Calculated properties

TaNbP$_2$ (No. 44), (001) in-plane biaxial strain of +3% by rev-vdW-DF2 -> cell volume per atom 16.5 Å³ per atom
VWO$_5$ (No. 25), (001) in-plane biaxial strain of +3% by PET-OMat-S (machine-learned potential) -> cell volume per atom 14.1 Å³ per atom
V$_2$FeNiS$_2$ (No. 6) by PET-OMat-S (machine-learned potential) -> cell volume per atom 12.8 Å³ per atom
MoP (molybdenum monophosphide) (No. 194), B4-type starting model by PET-OMat-S (machine-learned potential) -> cell volume per atom 17.7 Å³ per atom [experiment: MoP (P-6m2): volume 14.35 Å³/atom (diffraction)]
TiWN$_2$ (No. 166), under an applied pressure of 3 GPa by PET-OMat-S (machine-learned potential) -> cell volume per atom 9.8 Å³ per atom
Li6O2ClBr (P4/mmm), +2% biaxial strain in the (001) plane by r2SCAN -> cell volume per atom 12.2 Å³ per atom
Hf2NbMoN4 (P-6m2), +1% biaxial strain in the (0001) plane by PET-OMAD-S (machine-learned potential) -> cell volume per atom 10.8 Å³ per atom
cubic antiperovskite Na$_3$OI, (001) in-plane biaxial strain of -2.4% by RPBE -> cell volume per atom 22.0 Å³ per atom